Simulation summary

r²SCAN+rVV10 gives BaZnCl4 (Pnna) a volume of 27.9 Å³ per atom. In the lab, BaZnCl4 (Pbcn) shows a volume of 28.37 Å³/atom (diffraction).
DFT (r2SCAN) predicts that SrZnSbAs (P4/nmm, tetragonal) has a net magnetic moment of 0.00 μB per atom.
DFT (PBEsol) predicts that Th2Sb2AsSe (P4mm, tetragonal) has a resistivity at 300 K of 12.1 μΩ cm.
G0W0 with spin-orbit coupling gives BaGaSnH (P3m1) a calculated band gap of 0.66 eV.
hybrid DFT (HSE06) gives ErPO4 (Cmcm, orthorhombic) (remark: 4f levels left out) a calculated band gap of 8.05 eV.
DFT (PBEsol) gives MgSn (P4/mmm, tetragonal) a volume of 23.2 Å³ per atom.
r²SCAN+rVV10, averaged at 300 K gives NbSe2IBr (Cm, monoclinic) a mean hole mass of 1.94 mₑ.
hybrid DFT (HSE06) gives LiCuSn4Te5 (I-4) a calculated band gap of 0.64 eV.
r²SCAN+rVV10 gives CsInSiS4 (P4/nbm) a net magnetic moment of 0.00 μB per atom.
r²SCAN+rVV10, averaged at 300 K gives CdIn2Se4 (I-42m, tetragonal) a mean hole mass of 0.65 mₑ.
r²SCAN+rVV10 predicts that Y2Ni2I (P-6m2, hexagonal) (remark: the magnetic order is undecided) has a net magnetic moment of 0.05 μB per atom.
r²SCAN+rVV10, from the optical spectrum predicts that PdAuTe4 (P2/m, monoclinic) has a plasma energy of the free electrons of 4.82 eV.
DFT (r2SCAN) predicts that KNaAl2O(BO3)2 (C2) has a density of 2.43 g/cm³, an energy above competing phases of 26 meV/atom and a cohesive energy of 5.96 eV/atom.
r²SCAN+rVV10 predicts that Zr2SiAs3 (P-4m2, tetragonal) has a width of the hyperbolic range of photon energy of 0.00 eV, a chroma C* of 2, a lightness L* of 75, a redness a* of 0.00, a yellowness b* of -2 and a least plasma energy over polarisations of 1.79 eV.
HSE06, on the structure from r²SCAN+rVV10 predicts that high carnegieite (NaAlSiO4) has an electronic permittivity in HSE06 of 2.18.
phonons alone in r²SCAN, at 300 K predicts that Sc3SnB (Pm-3m, cubic) has a mean free path of electrons at 300 K of 12.6 nm.